Formula; Space group; Case; Functional; Remark; Result; experiment
Al2B6P2Sb5As; Cm; -; HSE06; -; density of states within about 0.4 eV of the Fermi energy 0.054 states/eV per atom; -
AgH4C2N3S2; P21/c, no. 14; -; LDA; -; hole eff. mass (directional harmonic avg.) 0.963 mₑ; -
BiO2; C2/c, no. 15; under biaxial strain of +1% in the (001) plane; r2SCAN; -; "a 12.54 Å; unit-cell edge length b 5.233 Å; lattice constant c 5.560 Å; density 9.241 g/cm^3; mean NN distance 2.120 Å; d_min(Bi–first shell) 2.105 Å"; BiO2 (C2/c): a = 12.367, b = 5.118, c = 5.567 Å (powder diffraction, on the paper's own axes)
TaCo4; I4/m, no. 87; -; SOGGA11; doubtful: it relaxed to a cell whose proportions differ from the given one's by over 8%; "density of states within about 0.2 eV of the Fermi energy 1.504 states/eV per atom; spin polarization around the Fermi energy -27.43 %; highest spin moment of any atom 1.063 μB"; -
Ca5Au4Ga; P4/mmm; -; SevenNet-0 (machine-learned potential); -; "C44 18.18 GPa; Hill-averaged Poisson ratio 0.341; polycrystalline longitudinal sound velocity 3.096 km s⁻¹; vt (polycrystal) 1.521 km s⁻¹; Debye temperature from elastic wave velocities 175.1 K"; -
Cd5Be3S7Te; Cm, no. 8; -; M11; -; "absorption edge at α = 10 μm⁻¹ 7.887 eV; optical reflectivity at a wavelength of 589 nm 10.27 %; index of refraction n for 589 nm light 1.943; Im(ñ) at 589 nm 0.000; index of refraction n for 193 nm light 2.239; Im(ñ) at 193 nm 0.000"; -
La3B2C2As2; C2/m, no. 12; -; AM05; -; E_f -0.43 eV per atom; -
FePt3Cd2; P4/mmm, no. 123; -; PBEsol; -; lowest optical phonon frequency at Γ (imaginary shown as negative) 52.81 cm^-1; -